Calculated properties

1. NiNbO4 [P2/c], (010) surface, 10.9 Å film: r2SCAN+rVV10 ionization energy 7.96 eV
2. BaSrSn2O4 [P21]: SevenNet-l3i5+D3(BJ) (machine-learned potential) E<sub>form</sub> -2.09 eV atom⁻¹
3. rhombohedral RhF<sub>3</sub> (rhodium fluoride) [R-3c, No. 167], (11-20) surface, 12.2 Å thin film: DFT-PBEsol surface energy σ 1.23 J m⁻²
4. ZrTi2Cr2N5 [R3m], Sn substituting for Cr (site 1 of 2), 1 in 8: DFT-PBEsol density of states within about 0.4 eV of the Fermi energy 0.369 states/eV per atom, spin polarisation of the electronic states near the Fermi level 1.71 %, total spin magnetic moment of the cell 15.9 μ_B, max. atomic spin moment m<sub>s</sub> 2.211 μ_B
5. (010) orthorhombic GaIn<sub>2</sub>AsSb<sub>2</sub> surface [Imm2, No. 44], 13.3 Å thin film: MACE-MPA-0 (machine-learned potential) surface energy σ 0.38 J m⁻²
6. (10-10) 2H-GaAs surface, 3.4 Å thin film: DFT (LDA) calculated minimum direct band gap 1.897 eV; vs experiment: bulk GaAs (zincblende, F-43m): band gap = 1.42 eV (300 K, spectroscopic ellipsometry)
7. epsilon-Ti2N [P42/mnm]: SevenNet-l3i5 (machine-learned potential) average volume per atom 12.4 A^3/atom; vs experiment: volume = 12.37 Å³/atom (diffraction)
8. (10-10) trigonal Zn<sub>3</sub>SnMg<sub>2</sub>S<sub>3</sub>Se<sub>3</sub> surface [P31m, No. 157], 6.0 Å thin film: DFT (LDA) conduction band minimum below the vacuum level 3.75 eV
9. (110) alpha-BiLi surface, 14.2 Å thin film: DFT (LDA) vacuum work function 3.91 eV
10. (001) orthorhombic NiSi surface [Pnma, No. 62], 11.0 Å thin film: DFT-PBE vacuum work function 4.40 eV; vs experiment: NiSi (Pnma): work function = 4.82 eV
11. cubic Ca-Hf-Ir-Zn compound CaHfIrZn [F-43m, No. 216]: PET-MAD-S 1.6 (machine-learned potential) average volume per atom 18.8 A^3/atom
12. low quartz (SiO<sub>2</sub>), (0001) surface, 7.3 Å thin film: DFT-PBE conduction band minimum below the vacuum level 4.42 eV; vs experiment: SiO2 (amorphous): electron affinity = 0.9 eV (300 K, approximate)
13. tetragonal YB<sub>2</sub>C<sub>2</sub> [P4/mbm, No. 127]: TPSS E<sub>form</sub> -0.57 eV atom⁻¹
14. tetragonal ordered Sn<sub>0.25</sub>Si<sub>0.25</sub>Ge<sub>0.5</sub> [P-4m2, No. 115], neutral interstitial Si, relative to the pure elements, supercell of 32 atoms: WC (remark: doubtful: it includes the strain energy of another functional's geometry) defect formation energy 3.01 eV
15. orthorhombic Na<sub>2</sub>GeO<sub>3</sub> [Cmc2<sub>1</sub>, No. 36]: DFT-PBE density 3.194 g/cm3, average distance from each atom to its closest neighbor 1.949 angstrom, unit-cell parameter a 10.96 angstrom, lattice constant b 6.314 angstrom, cell parameter along the c axis 5.007 angstrom, mean interatomic distance between germanium and its 4 nearest neighbouring atoms 1.791 angstrom; vs experiment: density = 3.31 g/cm³ (orthorhombic), a = 10.845, b = 6.224, c = 4.918 Å (diffraction, on the paper's own axes)
16. monoclinic Al<sub>2</sub>In<sub>2</sub>P<sub>2</sub>SbAs [Pm, No. 6]: DFT-PBEsol unit-cell parameter a 7.240 angstrom, lattice constant b 4.168 angstrom, cell parameter along the c axis 7.203 angstrom, density 4.395 g/cm3, average distance from each atom to its closest neighbor 2.464 angstrom, mean interatomic distance between arsenic and its 4 nearest neighbouring atoms 2.557 angstrom
17. rhombohedral Bi<sub>2</sub>Se<sub>3</sub>: DFT (LDA) elastic modulus C<sub>44</sub> 40.28 GPa, ν<sub>VRH</sub> 0.264
18. (100) monoclinic Fe-Ni compound Fe<sub>2</sub>Ni surface [C2/m, No. 12], 12.3 Å thin film: DFT-PBEsol surface energy σ 2.46 J m⁻²
19. Cu2GaInO4 [P-3m1], neutral Ga-on-Cu antisite, 32-atom cell: DFT (LDA) calculated electronic gap between occupied and empty levels 0.188 eV
20. monoclinic ordered Ge<sub>0.25</sub>Si<sub>0.75</sub> [P2/m, No. 10], neutral Si vacancy (next to 4 Si), 32-atom simulation cell: DFT-PBE average nearest-neighbor outward relaxation at the defect site -0.166 angstrom, maximum host-atom displacement 0.393 angstrom
21. ScVB2 [P21/m], (010) surface, 4.6 Å film: PET-OMat-S (machine-learned potential) surface energy σ 2.50 J m⁻²
22. (001) monoclinic HfO<sub>2</sub> surface [P2<sub>1</sub>/c, No. 14], 10.4 Å thin film: DFT-PBEsol (remark: doubtful: the cells may differ in a second way, such as a distortion that only some of them made, so their differences needn't come from the stated change) ionization energy 7.10 eV
23. VPtNi [Pmmm]: DFT-PBEsol unit-cell parameter a 2.656 angstrom, lattice constant b 3.591 angstrom, cell parameter along the c axis 7.968 angstrom
24. (11-20) trigonal GeSi<sub>2</sub>C<sub>2</sub>Sn surface [P3m1, No. 156], 7.0 Å thin film: DFT-PBEsol vacuum work function 4.75 eV
25. monoclinic Cd<sub>3</sub>ZnS<sub>3</sub>Se [Cm, No. 8]: PET-OMAD-S (machine-learned potential) average volume per atom 24.1 A^3/atom
26. MgSiO3 [C2/m], (001) surface, 11.1 Å film: DFT-PBE ionization energy 6.08 eV
27. rhombohedral PbBi<sub>2</sub>Te<sub>4</sub> (lead bismuth telluride) [R3m, No. 160], isolated sheet, number of layers: 2: DFT (LDA) energy of cleavage 0.42 J m⁻²
28. hexagonal Ni-Cd-Hg-Pb compound Ni<sub>6</sub>CdHg<sub>2</sub>Pb<sub>3</sub> [P-6m2, No. 187]: PET-OMat-S (machine-learned potential) elastic modulus C<sub>44</sub> 29.25 GPa, highest zone-center phonon frequency of the computed cell 217.0 1/cm, mixing enthalpy with respect to P-6m2 Ni<sub>2</sub>CdPb and P-6m2 Ni<sub>2</sub>HgPb -1.996 meV atom⁻¹
29. Ga6As5Sb [P1], neutral As vacancy (site 1 of 5), 24-atom cell, from the pure elements: DFT-r2SCAN defect formation energy 3.13 eV
30. monoclinic VTaTe<sub>4</sub> (vanadium tantalum telluride) [P2/m, No. 10]: DFT (LDA) density of states within about 0.2 eV of the Fermi energy 0.686 states/eV per atom, spin polarisation of the electronic states near the Fermi level 6.62 %, max. atomic spin moment m<sub>s</sub> 0.830 μ_B
31. Co, (110)-oriented slab, about 9 Å thick, with palladium in place of the outermost cobalt: DFT-PBEsol magnetization M 1.33 μB/atom
32. triclinic Li<sub>4</sub>Ge<sub>2</sub>Se<sub>5</sub>S [P1, No. 1]: DFT-PBEsol conduction-band effective mass 0.36 m_e